First-principles data

When tetragonal BaO₂ is calculated with PBE, the density is 5.52 g/cm³, the energy above competing phases is -153 meV/atom and the cohesive energy is 4.59 eV/atom. Experiment gives it a density of 5.43 g/cm³ (tetragonal).

We ran r2SCAN on Y₂NiOsO₆ (P2₁/c) and found that its calculated least direct gap is 0.63 eV.

When monoclinic Cu₂GeS₃ is calculated with r2SCAN+rVV10, the formation energy is -0.41 eV per atom. As measured, it has a formation enthalpy of -213.7 kJ/mol (298 K, EMF).

We ran r2SCAN on Ba₂TmO₃F (I4mm) and found that its density is 6.74 g/cm³ and its energy above competing phases is 8 meV/atom.

When Ba₃SrTa₂O₉ (P3̄m1) is calculated with HSE06, the calculated least direct gap is 5.06 eV.

We ran r2SCAN on Sr₂Ru₃O₉(OH) (Cm) and found that its largest atomic moment is 1.32 μB, its magnetisation is 0.18 T and its lead of parallel spins over the best other order is -110 meV per magnetic atom.

We ran PBEsol, Reuss's bound at 300 K on Zn₂Hf₅O₁₁F₂ (P1) and found that its Reuss bulk modulus at 300 K by PBEsol is 176.2 GPa.

We ran r2SCAN+DMFT on the frontier bands at 600 K, paramagnetic on KCrO₂ (R3̄m) (bands: r2scan, kelvin: 600) and found that its paramagnet's gap by DMFT on the frontier bands is 5.0 eV, its paramagnet's lasting local moment along one axis by DMFT on the frontier bands is 3 μB and its instantaneous local moment along one axis by DMFT on the frontier bands is 2.99 μB.

When NiFe(CN₂)₂ (P6̄m2) is calculated with r2SCAN+rVV10, the largest atomic moment is 3.33 μB, the magnetisation is 0.00 T and the lead of parallel spins over the best other order is -131 meV per magnetic atom.

We ran r2SCAN on AgCrS₂ (R3̄m) and found that its volume is 19.4 Å³ per atom. As measured, AgCrS2 (R3m) has a volume of 18.11 Å³/atom (diffraction).

We ran r2SCAN linear response on KCoF₄ (Cmcm) and found that its magnon speed by linear response is 29.9 km/s.

When KNbWO6 (Cc) is calculated with r2SCAN+rVV10, the magnetic moment is 0.00 μB per atom.

When SrSi₆ (Cmcm) is calculated with r2SCAN, the volume is 19.3 Å³ per atom.

When CsNi3Sn4Ge (P6/mmm) is calculated with r2SCAN, the volume is 25.0 Å³ per atom.

We ran r2SCAN on Co₄F₁₁ (P1) and found that its density is 3.63 g/cm³, its energy above competing phases is 49 meV/atom, its cohesive energy is 4.03 eV/atom and its states at Fermi level is 0.89 per eV per atom.

When Mn2BC (Cmcm) is calculated with r2SCAN, the density is 6.48 g/cm³, the energy above competing phases is 89 meV/atom, the cohesive energy is 5.24 eV/atom and the states at Fermi level is 0.40 per eV per atom.